Calculated properties

marcasite-type OsAs₂, germanium at the arsenic position, substitution level 1/16 by rev-vdW-DF2 => calculated maximum bandgap in the neighbourhood of the Fermi energy 0.496 eV, calculated ε(lowest unoccupied) − ε(highest occupied) 0.000 eV; vs observed: undoped OsAs2 (C18, Pnnm): band gap 0.9 eV
GaAlO₃ (space group R3c, #161), zinc at the gallium position, substitution level 1/8 by DFT (PBE) => net spin magnetisation per cell 1 Bohr magnetons, largest atomic spin magnetic moment 0.092 Bohr magnetons
TaMoS₃Se (space group P3m1, #156) by rev-vdW-DF2 (remark: doubtful) => density of states within about 0.4 eV of the Fermi energy 0.347 states/eV per atom
ZnCd₃Te₂Se₂ (space group Cmm2, #35) by DFT (PBEsol) => enthalpy of formation -0.4 eV atom⁻¹
η-MgZn₂ (space group P6₃/mmc, #194) by DFT (PBEsol) => V/N 16 Å³/atom; vs observed: volume 16.23 Å³/atom (diffraction)
Cd₂Zn₃S₃Se₂ (112̄0) (space group R3m, #160), 6.0 Å thick by DFT-LDA (remark: doubtful: it includes the strain energy of another functional's geometry) => specific surface energy 0.5 J/m^2
Zr₂SnGeO₈ (space group I4̄2m, #121) by MACE-MPA-0 (machine-learned potential) => bulk modulus B_0 205 GPa
GeSb₂SeTe₃ (space group R3m, #160) by rev-vdW-DF2 => calculated energy band gap 0.3 eV
Cd₃SSe₂ (space group P3m1, #156), antimony at the cadmium position (site 6 of 6), substitution level 1/18 by r2SCAN meta-GGA (remark: doubtful: the moment doesn't fit the electron count, so bands are partly filled on this k-mesh) => calculated maximum bandgap in the neighbourhood of the Fermi energy 1.095 eV, calculated ε(lowest unoccupied) − ε(highest occupied) 0.000 eV
PdAuPb8 (space group C222) by EAM (force field) (remark: doubtful: the cell and its end members may not have kept one structure) => ΔH_mix relative to AuPb₄ (Ccce) and PdPb₄ (Ccce) -0.194 meV/atom
Sn4S7Se (space group Cm), sheet, 1 layer by PBE+D3 (remark: doubtful: it includes the strain energy of another functional's geometry) => enthalpy of formation -0.3 eV atom⁻¹
cubic nickel diarsenide, neutral vacancy on the nickel sublattice, As-rich environment, 24 atoms per supercell by SevenNet-0 (machine-learned potential) => defect formation enthalpy ΔH_f 1.2 eV
RuFe (110) (space group Pm3̄m, #221), 6.3 Å thick by DFT (PBE) => total magnetic moment per atom 1.6 μ_B/atom
rock salt rubidium chloride, neutral interstitial chlorine, periodic cell with 32 atoms by DFT (PBEsol) (remark: doubtful) => net spin magnetisation per cell 1 Bohr magnetons
Sb2Se3 (space group Pnma), sheet, 2 layers by r2SCAN+rVV10 => calculated energy band gap 0.9 eV; vs observed: bulk Sb2Se3 (Pnma): band gap 1.15 eV
BiSbTe₂ (space group P3m1, #156) by DFT-LDA => calculated ε(lowest unoccupied) − ε(highest occupied) 0.112 eV